First-principles data

Within OFR2, NaLiSrSiO4 (I-4) is found to have a volume of 11.9 Å³/atom.
Within r²SCAN, Sc2PBi (P63/mmc) (at 0.5 GPa) is found to have a cell length a of 3.914 Å, a lattice parameter c of 13.56 Å, a density of 6.090 g/cm3, an avg. NN distance rNN of 2.752 Å, a d_min(Bi–first shell) of 2.995 Å and a distance from bismuth to the furthest atom in its first coordination sphere of 2.995 Å.
Within HSEsol, Mo2ZrC (Cmmm) is found to have an average DOS within approximately ±0.2 eV of the Fermi level of 0.555 states/eV per atom and an average band velocity magnitude at EF of 3.873 10⁵ m/s.
Within r2SCAN+SOC, In2C (P63/mmc) is found to have a volume of 18.9 Å³/atom.
Within HSE, ordered Pt5Si0.5Ge0.5 (P-1) is found to have an average DOS within approximately ±0.4 eV of the Fermi level of 0.590 states/eV per atom.
Within GGA-PBEsol, HfIr2Si2 (I4/mmm) (remark: without LO-TO splitting) is found to have a highest-frequency Γ mode without LO–TO splitting of 591 cm^-1.
Within HSE, ThCr2Si2-type Co2SrSi2 is found to have a formation energy from the elements of -0.32 eV/atom.
CaRbH2F (P4/mmm) was studied in DSH, where its computed lowest direct band-gap energy E_dir equals 6.168 eV.
Within r²SCAN, ordered HfTa0.5Nb0.5Ge (Immm) (+4.5% shear strain between [001] and [010]) (remark: without LO-TO splitting) is found to have a highest-frequency Γ mode without LO–TO splitting of 282 cm^-1.
Au3Cu (Pm-3m) (+3.6% shear strain between [110] and [001]) was studied in WC (remark: doubtful: the k-mesh, or the interpolation on it, may be too coarse), where its average DOS within approximately ±0.2 eV of the Fermi level equals 0.307 states/eV per atom and its average band velocity magnitude at EF equals 8.577 10⁵ m/s.
Li2Be2PSb (P4mm) was studied in r²SCAN, where its volume equals 15.5 Å³/atom.
Within HSE, ordered Ba0.75Ca0.25 (Pmm2) is found to have a volume of 61.0 Å³/atom.
Within PET-MAD-S 1.6 (machine-learned potential), BeMg3H4F4 (C2) (remark: doubtful: the cell is unstable against strain in DFT) is found to have a bulk modulus of 6 GPa.
W2HfN2 (Immm) was studied in HSE, where its lowest Γ-point phonon frequency excluding acoustic modes (imaginary reported as negative) equals 68.15 cm^-1.
Within PET-OMat-S (machine-learned potential), ordered In0.5Ga0.5PO4 (C2) is found to have a lowest Γ-point phonon frequency excluding acoustic modes (imaginary reported as negative) of 70.07 cm^-1.
Within GGA-PBEsol, Cs2Na2SIBr (I4mm) is found to have an effective mass of electrons of 0.32 mₑ.
KIn3F4 (Pm) was studied in AM05, where its harmonic mean of the directional hole effective masses equals 1.007 mₑ.
Within HSEsol, NiAs-type titanium monosulfide is found to have a computed band gap Eg of 0.00 eV.
Within PET-OMAD-S (machine-learned potential), ordered Sc0.5Ga0.25Al0.25N (P3m1) (remark: without LO-TO splitting) is found to have a highest-frequency Γ mode without LO–TO splitting of 732 cm^-1.
Within LDA, Fe2CoPt3 (P2/m) is found to have a computed band gap Eg of 0.00 eV.
Within PET-OMat-S (machine-learned potential), CdZn2C3N6 (C2/m) is found to have a bulk modulus of 95 GPa.
Within HSE, ordered Ti0.5Hf0.5S0.5Se1.5 (P3m1) (remark: doubtful: it includes the strain energy of another functional's geometry) is found to have a formation energy from the elements of -1.45 eV/atom.
Within GGA-PBEsol, SnSe (I4/m) is found to have a volume of 31.7 Å³/atom. Measurements on SnSe (Fm-3m) find a volume of 27.27 Å³/atom (diffraction).
Within GGA-PBEsol, CuMg2AlS4 (I-4) is found to have a lowest Γ-point phonon frequency excluding acoustic modes (imaginary reported as negative) of 92.20 cm^-1, an average high-frequency dielectric constant of 5.319, an isotropically averaged refractive index n(λ → ∞) of 2.306 and a birefringence (ne − no) of 0.035.